DFT results

Ga2AlPAs2 (Cm, monoclinic) was studied in DFT-LDA, where its ΔHf equals -0.39 eV/atom.
Within DFT (PBEsol), TiPtNiZn (I-4m2) is found to have an average volume per atom of 13.3 Å³/atom.
Within HSE06 hybrid DFT, CuHg2AlTe4 (I-42m, tetragonal) is found to have a ΔHf of -0.39 eV/atom.
Experimentally, unstrained TeO2 (P41212) has a volume of 14.70 Å³/atom (diffraction). Within r2SCAN meta-GGA, alpha-TeO2 (P41212) (-2% biaxial strain in the (110) plane) is found to have an average volume per atom of 14.5 Å³/atom.